Calculated properties

With DFT-PBE, we obtain for orthorhombic TiVO4 (space group No. 65) a formation energy of -2.67 eV per atom.
With PBE+D4, we obtain for trigonal BiTeI (space group No. 156) a formation energy of -0.51 eV per atom. When BiTeI (P3m1) is measured, the formation enthalpy is -82.58 kJ/mol (298 K, EMF data of Aliev and Babanly 2008).
Calculations on NaLi3H4 (space group Pm-3m) with PW91 yield a formation energy of -0.32 eV per atom.
With DFT-PBE, we obtain for cubic ordered Ta0.5Nb0.5Tc (space group No. 225) a formation energy of -0.42 eV per atom.
With PET-OMat-S (machine-learned potential), we obtain for WS2 (space group P63/mmc) (remark: doubtful: it includes the strain energy of another functional's geometry) a formation energy of -0.80 eV per atom. In the lab, it shows a formation enthalpy of -259.4 kJ/mol (hexagonal, 298 K).
With PBE+D3(BJ), we obtain for monoclinic In3Al2GaS2Se4 (space group No. 8) a formation energy of -0.58 eV per atom.
With MACE-MPA-0 (machine-learned potential), we obtain for NiAg2Cu2Al5 (space group Cm) a formation energy of -0.20 eV per atom.
With DFT (LDA), we obtain for orthorhombic AuGa (space group No. 62) (remark: doubtful: it includes the strain energy of another functional's geometry) a formation energy of -0.26 eV per atom.
Calculations on monoclinic NiPd3GeSi3 (space group No. 6) with DFT (LDA) (remark: doubtful: it includes the strain energy of another functional's geometry) yield a formation energy of -0.56 eV per atom.
Calculations on rhombohedral Nb6Fe7 (space group No. 166) with DFT-PBEsol yield a formation energy of -0.17 eV per atom.
Calculations on cubic Ba2ZrSnO6 (space group No. 225) with DFT-PBEsol yield a formation energy of -2.91 eV per atom.
Calculations on rutile IrO2 with DFT (LDA) (remark: doubtful: it includes the strain energy of another functional's geometry) yield a formation energy of -1.17 eV per atom. When it is measured, the formation enthalpy is -240.16 kJ/mol (298 K).
Calculations on AuIn (space group Pm) with DFT-r2SCAN yield a formation energy of -0.18 eV per atom. Experiment gives AuIn (phase not stated) a formation enthalpy of -10.8 kcal/mol, or -0.234 eV/atom (298.15 K).
Calculations on monoclinic GaB5Sb6 (space group No. 8) with DFT-r2SCAN yield a formation energy of 0.32 eV per atom.
With PW91, we obtain for tetragonal Nb4NiSi (space group No. 124) (remark: doubtful: it includes the strain energy of another functional's geometry) a formation energy of -0.35 eV per atom.
Calculations on monoclinic ordered Ge0.75Sn0.125Si0.125 (space group No. 6) with PET-MAD-S 1.6 (machine-learned potential) yield a formation energy of 0.06 eV per atom.